[r²SCAN] Hf9ZrInGa3C6Sb (P3m1): density ρ = 10.76 g/cm^3, energy relative to the most stable decomposition products = 75 meV/atom, cohesive energy (E_coh) = 6.64 eV/atom
[r²SCAN+rVV10] Rb2PrTe2I (P-3m1) (remark: 4f moments left out): magnetic moment per atom = 0.0 μ_B/atom
[r²SCAN] KBa3Sr4Ir4Ta4O24 (P-43m): formation energy from the elements = -2.6 eV/atom
[a hybrid's calculation of manganese's light (HSE06 ΔSCF on r²SCAN+U's structure, scaled to measurement)] Mg2Be3(PO4)3(OH)·6H2O (P63): Mn²⁺ emission energy = 1.96 eV